Simulation summary

Calculations on BiSbOS2 (No. 36) with GW (G0W0@r²SCAN) yield a median photon energy of the optical transitions of 4.547 eV.
With PET-MAD-S 1.6 (machine-learned potential), we obtain for Pt5S4 (P21/c) a Debye temperature from elastic constants of 302.0 K.
Calculations on Sn4SeS3 (No. 1) with HSE yield a computed electronic band gap of 1.28 eV. As measured, SnS0.75Se0.25 (alloy, orthorhombic, Pnma) has a smallest direct gap of 1.2 eV (film, UV-Vis transmission).
Calculations on ScMnSi (No. 129) with GGA-PBEsol yield a lattice parameter along the a axis of 3.745 angstrom, a c of 6.629 angstrom, a density of 4.571 g/cm³, a ⟨dNN⟩ of 2.511 angstrom and a shortest interatomic distance d_min of 2.394 angstrom. As measured, ScMnSi (Fe2P type, P-62m) has a density of 4.44 g/cm³ (X-ray density, X-ray diffraction).
With GGA-PBEsol, we obtain for CsCrVCl6 (No. 149) (remark: without LO-TO splitting) a maximum zone-center phonon frequency (no LO-TO splitting) of 305 1/cm.
With HSE, we obtain for a (10-10)-oriented surface of Ti2NiAl3 (No. 194) (thickness t = 4.4 Å) a net spin moment of 0.45 Bohr magnetons per atom.
Calculations on HgS (C2) with GGA-PBEsol yield a hole conductivity effective mass (directional harmonic mean) of 1.071 m₀.
Calculations on antimony on the germanium site (Sb_Ge) (site 3 of 5) in Ge5Si2C (No. 6) (1 out of 20) with r²SCAN yield a D(E) averaged from about 0.4 eV below to about 0.4 eV above EF of 0.102 states/eV per atom.
Calculations on a neutral vacancy on the chromium sublattice (V_Cr) in hollandite-type KCr4O8 (pure-element reservoirs, 26-atom supercell) with SOGGA (remark: doubtful: it includes the strain energy of another functional's geometry) yield a defect formation enthalpy ΔHf of 5.28 eV.
Calculations on a neutral indium-on-selenium antisite defect (In_Se) (3-fold site) in Ir4InSe8 (No. 119) (pure-element reservoirs, 26-atom supercell) with GGA-PBEsol yield a defect formation enthalpy ΔHf of 1.00 eV.
With r²SCAN+rVV10, we obtain for a (100)-oriented surface of Tl2PtCl5Br (No. 107) (thickness t = 10.4 Å) a computed electronic band gap of 1.62 eV.
With r²SCAN+rVV10, we obtain for a (110)-oriented surface of Ni3CuAl2 (No. 123) (thickness t = 8.2 Å) an E_surf of 2.03 J/m2.
Calculations on a two-dimensional structure of SnSSe (No. 186) (thickness of 2 layers) with DFT-LDA yield an energy of cleavage of 0.21 J/m2.
With HSE, we obtain for a neutral vacancy on the aluminum sublattice (V_Al) (site 1 of 3) in In4GaAl3P8 (No. 6) (32 atoms/cell) (remark: doubtful) a computed largest gap near EF of 0.765 eV, a net magnetic moment of the simulation cell (spin only) of 0.500 μ_B and a maximum site-projected spin moment of 0.378 μ_B.
With r²SCAN, we obtain for iron on the indium site (Fe_In) (site 1 of 3) in In7Te10 (No. 155) (1 out of 14) a lattice parameter along the a axis of 15.26 angstrom, a c of 18.98 angstrom, an average nearest-neighbor distance at the 4-coordinate dopant site of 2.647 angstrom and a ΔV/V (per-atom volumes) of -1.311 %.
Calculations on a (11-20)-oriented surface of B3P2As (No. 156) (thickness t = 6.5 Å) with GGA-PBEsol yield an E_vac − E_VBM of 5.57 eV.